V₃TiC₂ (P3m1, #156) was studied in GGA-PBEsol, where its ρλ figure of merit for c-axis transport equals 17.03 10⁻¹⁶ Ω m².

Within Tersoff (force field), zinc-blende Si₀.₅Ge₀.₅ ((111) in-plane biaxial strain of +1.5%) is found to have a cell volume per atom of 21.8 Å³ per atom.

Pt5In (P-62m) (+1.6% biaxial strain in the (0001) plane) was studied in PET-OMat-S (machine-learned potential), where its cell volume per atom equals 16.6 Å³ per atom.

Within r²SCAN, ordered Cd₀.₂₅Zn₀.₇₅S₀.₅Te₀.₅ (Pm, #6) is found to have a cell volume per atom of 25.4 Å³ per atom.

RhLiF₄ (Cmmm, #65) (+2.4% strain applied along the [010] axis) was studied in SG4, where its cell volume per atom equals 11.8 Å³ per atom.

Within GGA-PBEsol, Nb₂Hf₃Sc (P6̄2m, #189) (lattice fixed to that of ScHf₃Zr₂) is found to have a ρλ figure of merit for c-axis transport of 16.97 10⁻¹⁶ Ω m².

Within HSE, ZrPb2 (Cmcm) is found to have a calculated electronic band gap of 0.00 eV.

KHSe (R3m) was studied in HSE, where its electron effective mass m* equals 0.34 m_0.

In₂Ca₂S₅ (P3̄m1, #164) ((0001) in-plane biaxial strain of -0.8%) was studied in HSE06+D3, where its calculated electronic band gap equals 1.79 eV.

Within MACE-MPA-0 (machine-learned potential), CuLaSb (I4₁md, #109) is found to have a VRH shear modulus G of 37.97 GPa, a polycrystalline Young's modulus (Hill) of 95.86 GPa, a stiffness matrix element C11 of 107.9 GPa, a stiffness matrix element C12 of 40.85 GPa, a stiffness matrix element C13 of 44.63 GPa and a stiffness matrix element C33 of 131.9 GPa.

V₄NbMo (F4̄3m, #216) was studied in MS2 (remark: doubtful: the average over energy may be far from the value at the Fermi level itself, and can even change the other way), where its mean density of states in a window of roughly ±0.2 eV centred on EF equals 0.538 states/eV per atom.

Within HSE, SrMgNH (R3m) is found to have a cell volume per atom of 15.3 Å³ per atom.

Within PET-OMAD-S (machine-learned potential), GaInBP₃ (P6₃mc, #186) ((0001) in-plane biaxial strain of -1%) is found to have a cell volume per atom of 18.3 Å³ per atom.

Within HSE, GaNbTiC (P6̄m2, #187) is found to have a calculated electronic band gap of 0.00 eV.

AlAgGeSe₃S (P1, #1) was studied in MACE-MPA-0 (machine-learned potential), where its cell volume per atom equals 25.4 Å³ per atom.

Al₂SnFe₃ (P4/mmm, #123) was studied in HSE03, where its total magnetic moment per atom equals 1.31 μB/atom.

Within GGA-PBEsol, InZr₂N (R3̄m, #166) (remark: without LO-TO splitting) is found to have a highest Γ-point phonon frequency of 528 cm^-1.

diniobium nitride (Pnnm, #58) was studied in GGA-PBEsol, where its mean density of states in a window of roughly ±0.2 eV centred on EF equals 0.467 states/eV per atom, its Drude plasma energy ħω_p averaged over directions equals 5.253 eV and its ⟨ρλ⟩ (orientational average) equals 10.17 10⁻¹⁶ Ω m².

Within vdW-DF3-opt2, RbKAg2Te2 (P-3m1) is found to have a cell volume per atom of 32.4 Å³ per atom.

AlZnIr₂ (P4/mmm, #123) was studied in r²SCAN (remark: without LO-TO splitting), where its highest Γ-point phonon frequency equals 372 cm^-1.

ordered Ga₀.₂In₀.₈P₀.₄As₀.₆ (Imm2, #44) was studied in GGA-PBEsol, where its lowest Γ-point phonon frequency excluding acoustic modes (imaginary reported as negative) equals 43.14 cm^-1.

Within r²SCAN, AlGaMgSeS₂Te (P1, #1) ((001) in-plane biaxial strain of +0.8%) (remark: without LO-TO splitting) is found to have a highest Γ-point phonon frequency of 433 cm^-1.

PbGeTeO₆ (P312, #149) was studied in SevenNet-0 (machine-learned potential), where its stiffness matrix element C44 equals 32.37 GPa, its Poisson's ratio (Voigt–Reuss–Hill average) equals 0.312, its polycrystalline longitudinal sound velocity equals 4.795 km s⁻¹, its polycrystalline transverse sound velocity equals 2.505 km s⁻¹ and its Debye temperature from elastic constants equals 344.0 K.

Within optB86b-vdW, ordered Sr₀.₅Ca₀.₅F (R3̄m, #166) is found to have a calculated electronic band gap of 0.00 eV.

Within GGA-PBEsol, PbSn4Te5 (C2/m) (remark: without LO-TO splitting) is found to have a highest Γ-point phonon frequency of 118 cm^-1.

Within GGA-PBEsol, AuCs₂P (Cmcm, #63) is found to have a hole effective mass mh* harmonically averaged over directions of 0.671 m_0, a VRH shear modulus G of 6.43 GPa, a polycrystalline Young's modulus (Hill) of 17.37 GPa, a highest Γ-point phonon frequency of the simulation cell of 300.9 cm^-1, a Poisson's ratio (Voigt–Reuss–Hill average) of 0.351 and a polycrystalline longitudinal sound velocity of 2.131 km s⁻¹.

AgLi₄Y (F4̄3m, #216) was studied in WC, where its enthalpy of formation equals 0.00 eV per atom.

LiO (P-62m) was studied in M11, where its calculated Eg (direct) equals 10.98 eV. Experimentally, LiO (P63/mmc) has an optical gap of 3.0 eV (powder, 295 K, UV/Vis diffuse reflectance).

Within HSE, Rb2KAu3Bi2 (R-3m) (at 2 GPa) is found to have a lowest Γ-point phonon frequency excluding acoustic modes (imaginary reported as negative) of 31.97 cm^-1.

ditungsten nitride (P6₃/mmc, #194) was studied in revTPSS, where its mean density of states in a window of roughly ±0.2 eV centred on EF equals 0.631 states/eV per atom.

Within CHGNet 0.3.0 (machine-learned potential), ordered Mg₀.₇₅Zn₀.₂₅Se (Amm2, #38) ((010) in-plane biaxial strain of +1%) is found to have an energy difference ΔE with respect to the unstrained lattice of 0.626 meV/atom and a mean biaxial stress (tension positive) of 0.363 GPa.

Within r²SCAN, RbNaZrF6 (P312) is found to have a static k value of 5.0.